First-principles data

DFT (PBEsol) predicts that ordered AgZnAl0.5Ga0.5Se3 (No. 1) (-4.5% [010] uniaxial strain, lateral dimensions fixed) has a calculated VBM–CBM gap of 0.37 eV.

In experiments on unstrained FeSi (cubic B20, P213), the band gap is 0.07 eV (single crystal, infrared reflectivity). DFT (PBEsol) gives B20 FeSi (uniaxial strain ε = +3% along [110]) (remark: doubtful: the gap is so narrow that the bands may be crossed or inverted) a calculated VBM–CBM gap of 0.07 eV.

HSEsol gives Cs2KCrF6 (Fm-3m) a magnetic moment of 0.30 μ_B/atom.

DFT (PBEsol) predicts that Ti3Pt4 (I4/mmm) has an elastic constant C33 of 320.2 GPa, an elastic constant C44 of 87.94 GPa and a ν (Hill average) of 0.356.

DFT (PBEsol) gives Ca2MgTl4Al2 (No. 2) (67% unlike-species pairs, P-1 ordering) a near-Fermi-level density of states (DOS, window half-width ≈ 0.4 eV) of 0.406 states/eV per atom and a relative energy vs. C2/m ordering of 13.75 meV per atom.

DFT (PBEsol) predicts that KNaPuCl6 (Cm) (+2% biaxial strain in the (001) plane) has a calculated VBM–CBM gap of 0.40 eV.

evGW0@r2SCAN predicts that delta-VPO5 has a calculated VBM–CBM gap of 4.45 eV.

hybrid DFT (HSE06) gives LiNaAl2Se4 (Pmm2) a D_calc of 3.349 g/cm³ and a mean nearest-neighbour distance of 2.474 angstrom.

MACE-MPA-0 (machine-learned potential) predicts that ordered Y2Hf1.5Ti1.5O9 (No. 8) has a mean atomic volume of 13.3 Å3/atom.

DFT (r2SCAN) gives Y2Au3Si (No. 25) ((100)-plane biaxial strain: +0.5%) a longest Au–neighbour distance in the first coordination sphere of 3.571 angstrom and an ε⊥ (normal to the (100) plane) of -0.482 %.

DFT-LDA predicts that Ni3InSn3 (No. 8) has a near-Fermi-level density of states (DOS, window half-width ≈ 0.2 eV) of 0.484 states/eV per atom.

PET-OMat-S (machine-learned potential) predicts that Nb2Fe7 (No. 69) has a GH of 42.87 GPa, a Hill-averaged Young's modulus of 117.6 GPa, a ν (Hill average) of 0.372, a polycrystalline longitudinal sound velocity of 5.002 km/s, a speed of sound (shear waves, polycrystal) of 2.259 km/s and a Debye temperature (elastic) of 325.3 K.

PET-OMAD-S (machine-learned potential) predicts that ordered In0.5Al0.25Ga0.25S (No. 1) has a bulk modulus B of 24 GPa.

rVV10 gives C28H14Cl2N4 (No. 2) ((001)-plane biaxial strain: +1.5%) (remark: without LO-TO splitting) a highest optical phonon frequency at Γ of 3120 cm⁻¹.

BLYP+D3 predicts that C4H5N3O2 (No. 1) (at p = 8 GPa) has a direction-averaged hole mass mh (harmonic mean) of 1.468 mₑ.

DFT (PBEsol) gives ZrRhGa (No. 62) a mean atomic volume of 16.6 Å3/atom.